1. Ca₄Au₃Ga intermetallic (space group Pmm2): DFT (r2SCAN) resistivity times mean free path along worst axis 30.6 ×10⁻¹⁶ Ω m²
2. Cs₂GaTiS₄ (cesium gallium titanium sulfide) (space group Fddd): r²SCAN+rVV10 shifted to the HSE06 gap theoretical onset above band gap 0.02 eV, onset of direct absorption at 10 per μm 2.26 eV, direct absorption at 589 nm 0.00 per μm, efficiency of an ideal solar cell 0.5 μm thick by direct absorption 13.0 %
3. SrAg₂Au₄ intermetallic (space group I4/mmm): DFT (r2SCAN) unscreened plasma energy of free electrons 5.44 eV, least unscreened plasma energy over polarisations 4.99 eV, plasmonic quality −ε1/ε2 at 633 nm 0.85, sunlight absorbed by an opaque piece 34 %, daylight through a 10 nm film 34 %, width of hyperbolic range 0.00 eV
4. TlCu₇S₄ (thallium copper sulfide) (space group P4/n): r²SCAN shifted to the HSE06 gap theoretical onset above band gap 0.44 eV, onset of direct absorption at 10 per μm 2.40 eV, direct absorption at 589 nm 3.5 per μm, efficiency of an ideal solar cell 0.5 μm thick by direct absorption 17.7 %
5. Pb2O3 (space group R-3): DFT (r2SCAN) elastic constant (C15) 4.0 GPa
6. LaTa2Ru3 (space group P4/mmm): DFT (r2SCAN) states at the Fermi level 0.62 per eV per atom
7. actinium oxyiodide (space group P4/nmm): r²SCAN+rVV10 volume 27.8 Å³ per atom
8. EuNpN₃ (europium neptunium nitride) (space group Imma): DFT (r2SCAN) absorption of a small sphere in water (400 to 700 nm) 10 μm²/μm³, absorption of a small sphere in water (700 to 1350 nm) 3.8 μm²/μm³
9. La4Ni2Al5 (space group P2/m): DFT (r2SCAN) reflectance (450 nm) 52 %, reflectance (550 nm) 56 %, reflectance (633 nm) 58 %, reflectance (650 nm) 58 %
10. Y3Zn8Ga3 (space group Immm): DFT (r2SCAN) nearest neighbours (Zn–Zn) 2.48 Å, nearest neighbours (Zn–Ga) 2.51 Å, nearest neighbours (Y–Zn) 3.05 Å
11. Sc₃RuGa₃ intermetallic (space group C2/m): DFT (r2SCAN) permittivity at 633 nm (ε1) -1.2, permittivity at 633 nm (ε2) 17
12. barium calcium tungstate (space group R3̄): hybrid DFT (HSE06) theoretical least direct gap 4.36 eV, theoretical band gap with spin-orbit coupling 4.35 eV, theoretical least direct gap with spin-orbit coupling 4.35 eV [experimental value: Ba2CaWO6 (I4/m): band gap = 3.6 eV (powder, diffuse reflectance), optical gap = 3.6 eV (at room temperature, from the onset of optical absorption)]